Simulation summary

CsCoO2 in C2/c
functional: r²SCAN+U
largest local moment: 2.71 μ_B
μ_0M_s: 0.00 T
energy of the lowest non-ferromagnetic order relative to the ferromagnetic state: -300 meV per magnetic atom
measured: CsCoO2 (Cmce): ordered moment 2.628 μB (for Co, 300 K, neutron powder diffraction)

Ca2TiO4 in Fd-3m
functional: HSE06
calculated Eg^dir: 5.85 eV